WRh₂Cu intermetallic (I4/mmm) by HISS (remark: without LO-TO splitting) -> top zone-centre optical mode 253 1/cm
Ti2PdN (R3m) by DFT (r2SCAN) -> a-axis lattice constant 2.966 angstrom, lattice parameter c 19.95 angstrom, crystal density 7.086 g/cm^3, average distance from each atom to its closest neighbor 2.238 angstrom
PdCoO₂ delafossite, +2.4% shear, axes [112̄0] and [11̄00] by DFT (r2SCAN) -> EPC constant λ 0.061, electronic mean free path ℓ at room temperature 49.06 nm
double perovskite Ca₃WO₆, (100)-plane biaxial strain: -1.2% by DFT (r2SCAN) -> volume per atom 12.7 Å3/atom [experiment: unstrained Ca3WO6 (P21/c): volume 12.91 Å³/atom (diffraction)]